Calculated properties

Q: What does HSE06@PBE give for MgGa2S2Se2 (space group C2, #5) (+2.25% (001) biaxial strain, out-of-plane dimension fixed)?
A: The theoretical band gap is 3.12 eV.

Q: What does r2SCAN give for Ga2AlPAs2 (space group P3m1, #156) (under biaxial strain of -0.75% in the (11-20) plane)?
A: The strain normal to the (11-20) plane is 0.418 %.

Task: estimate the r2SCAN result for MnNi3 (space group P4/mmm, #123) (remark: doubtful).
Answer: density of states within about 0.4 eV of the Fermi level 1.163 states/eV per atom

Task: estimate the LAK result for rock-salt titanium nitride.
Answer: volume 9.8 Å³ per atom
In the lab, it shows a volume of 9.49 Å³/atom (diffraction).